Computed values

At the MACE-MPA-0 (machine-learned potential) level, indium gallium aluminum nitride (In$_5$GaAlN$_7$) (R3m, No. 160) shows a G$_{VRH}$ of 53.35 GPa, a VRH-averaged elastic modulus E of 140.1 GPa, a C$_{11}$ of 205.0 GPa, a C$_{12}$ of 83.34 GPa, a C$_{13}$ of 73.74 GPa and a C$_{33}$ of 251.4 GPa.
At the LDA level, BC8 Si (remark: doubtful) shows an elastic Debye temperature θ$_D$ of 636.9 K. Experimentally, it has a Debye temperature of 517 K (polycrystal, calorimetric, low-temperature heat capacity).
According to mBJ, ordered Sc$_{0.125}$Ga$_{0.5}$Al$_{0.375}$N (Pm, No. 6) (-1% [100] uniaxial strain) has an effective mass of electrons of 0.31 m₀.
According to PBEsol, anatase TiO$_2$ (at 6 GPa) (remark: without LO-TO splitting) has a top zone-centre optical mode of 643 cm^-1. Experiment gives TiO2 (anatase, I41/amd) at ambient pressure a highest zone-centre phonon of 639 cm⁻¹ (powder, Raman).